First-principles data

crystal & space group & case & expt. & functional & remark & result \\
\hline
CdAt2 & R-3m & sheet, 4 layers & - & DFT-PBEsol & - & ionization potential 5.77 eV \\
Mg4Co3RhSi2 & Amm2 & - & - & hybrid DFT (HSE06) & doubtful: it includes the strain energy of another functional's geometry & energy of mixing from Mg2Co2Si and Mg2Rh2Si in the P4/mbm structure 6.888 meV/atom \\
PbCdSn2Se4 & Pmmm & neutral Cd-on-Sn antisite, 32-atom cell, from the pure elements & - & hybrid DFT (HSE06) & doubtful: it includes the strain energy of another functional's geometry & defect formation energy -0.39 eV \\
WTi$_2$SeTe$_5$ & Cm & - & - & optB88-vdW & - & density of states within about 0.4 eV of the Fermi level 0.745 states/eV per atom \\
In$_3$AgAu$_2$YCa$_2$ & Amm2 & - & - & DFT (LDA) & doubtful: it includes the strain energy of another functional's geometry & energy of formation -0.66 eV per atom \\
Zr6NbC7 & R-3m & neutral Zr vacancy (site 1 of 3), 42-atom cell & - & hybrid DFT (HSE06) & doubtful: the cell's symmetry or starting geometry may have kept it from a lower structure & density of states within about 0.4 eV of the Fermi level 0.218 states/eV per atom \\
Cs2CeI6 & Fm-3m & (111) surface, 6.8 Å film & - & HSEsol & doubtful: it includes the strain energy of another functional's geometry & surface energy 0.05 J/m² \\
Al$_4$SnInNi$_8$Y$_2$ & C2/m & - & - & PET-OMat-S (machine-learned potential) & - & transverse speed of sound in a polycrystal 2.372 km/s; elastic Debye temperature 315.5 K \\
SrPd2GaSi & P4/nmm & neutral Si vacancy, 40-atom cell & - & DFT (r2SCAN) & - & density of states within about 0.4 eV of the Fermi level 0.490 states/eV per atom \\
antiperovskite InLa$_3$N & - & - & - & DFT (LDA) & - & density of states within about 0.4 eV of the Fermi level 0.602 states/eV per atom \\
Zr$_2$InC (zirconium indium carbide) & R$\bar{3}$m & neutral indium monovacancy (VIn), cell size N$_{atoms}$ = 52 & - & hybrid DFT (HSE06) & - & density of states within about 0.4 eV of the Fermi level 0.282 states/eV per atom \\
CaRu$_4$Sn$_6$ intermetallic & I$\bar{4}$2m & - & - & PET-OMAD-S (machine-learned potential) & - & volume 20.8 Å³ per atom \\
CaLa$_2$Ir intermetallic & R3m & strontium atom occupying a lanthanum lattice site (SrLa) (site 1 of 2), on 1 of 14 sublattice sites & - & HISS & - & density of states within about 0.4 eV of the Fermi level 0.734 states/eV per atom \\
Nb$_6$FeAs$_2$ (niobium iron arsenide) & P$\bar{6}$2m & - & - & r2SCAN+rVV10 & - & volume 16.4 Å³ per atom \\
ordered Cd$_{0.2}$Zn$_{0.8}$S & Imm2 & - & - & HISS & - & mean electron mass 0.21 electron masses \\
ZnAs2 & P43212 & (001) surface, 9.7 Å film & - & DFT (LDA) & - & electron affinity 3.92 eV \\
HfCa$_6$Se$_6$S$_2$ & I4/mmm & - & - & hybrid DFT (HSE06) & - & energy of formation -2.10 eV per atom \\
IrRbPoO$_6$ & P312 & (11$\bar{2}$0) surface plane, slab thickness = 5.5 Å & - & DFT-PBEsol & - & largest spin moment on one atom 0.064 μB \\
HgZnSe2 & - & (100) film, about 11 Å thick ({10-10} on the underlying hexagonal axes) & - & DFT-PBEsol & - & lattice constant a 6.809 Å; lattice constant b 8.311 Å; mean distance to the nearest neighbour 2.450 Å; height between the outermost atoms 8.911 Å \\
AlP$_3$ (aluminum phosphide) & R$\bar{3}$m & (10$\bar{1}$1) surface plane, slab thickness = 10.2 Å & - & DFT (LDA) & - & electron affinity 4.28 eV \\
ordered Ga$_{0.8}$Al$_{0.2}$P$_{0.2}$Sb$_{0.8}$ & R3m & - & - & DFT (r2SCAN) & - & energy of formation -0.25 eV per atom \\
MgPt$_6$Bi intermetallic & P4/mmm & neutral magnesium monovacancy (VMg), cell size N$_{atoms}$ = 32 & - & DFT (r2SCAN) & - & mean outward shift of the defect site's first shell of neighbours -0.057 Å; largest shift of a host atom 0.083 Å \\
ordered In$_{0.5}$Al$_{0.5}$P$_{0.5}$As$_{0.5}$ & P222$_1$ & - & - & hybrid DFT (HSE06) & - & bulk modulus 73 GPa \\
BaPd2S4 & P21/m & - & - & r2SCANh & - & calculated widest gap near the Fermi level 1.731 eV; calculated gap between filled and empty levels 1.731 eV \\
ZrRu$_2$Si$_2$ (zirconium ruthenium silicide) & I4/mmm & (1 0 0) surface plane, slab thickness = 6.1 Å & - & DFT-PBEsol & - & density of states within about 0.2 eV of the Fermi level 0.647 states/eV per atom \\
Sr$_2$CuSi (strontium copper silicide) & R3m & potassium atom occupying a strontium lattice site (KSr) (site 2 of 2), on 1 of 26 sublattice sites & - & DFT (r2SCAN) & - & substitution energy 1.04 eV \\
ordered AlP$_{0.4}$As$_{0.4}$Sb$_{0.2}$ & R3m & (11$\bar{2}$0) surface plane, slab thickness = 6.0 Å & - & TASK & - & electron affinity 4.72 eV \\
FrCrSe$_2$ (francium chromium selenide) & - & thin (11$\bar{2}$0)-oriented layer, thickness: approx. 8 Å, indexing: ordered cell, substitution: Na for outermost Fr & - & DFT-PBEsol & - & net moment 0.75 μB per atom \\
SrLaIr & P3m1 & neutral Ir vacancy, 27-atom cell & - & DFT (r2SCAN) & - & density of states within about 0.4 eV of the Fermi level 0.595 states/eV per atom \\
InSiTe$_3$ & - & germanium atom occupying an indium lattice site (GeIn) in a sheet, on 1 of 6 sublattice sites & - & sX-LDA & doubtful: the run may have ended in a false, metastable or unconverged electronic or spin state & calculated widest gap near the Fermi level 0.387 eV; net spin moment of the cell 1 μB; largest spin moment on one atom 0.101 μB \\
In$_2$BiSb$_3$Te$_9$ & P1 & neutral antimony on the indium site (SbIn) (site 1 of 2), cell size N$_{atoms}$ = 30 & - & SG4 & - & density of states within about 0.4 eV of the Fermi level 0.277 states/eV per atom \\
LaScO3 & P-6m2 & - & LaScO3 (Pnma): volume = 13.31 Å³/atom (diffraction) & hybrid DFT (HSE06) & - & volume 18.5 Å³ per atom \\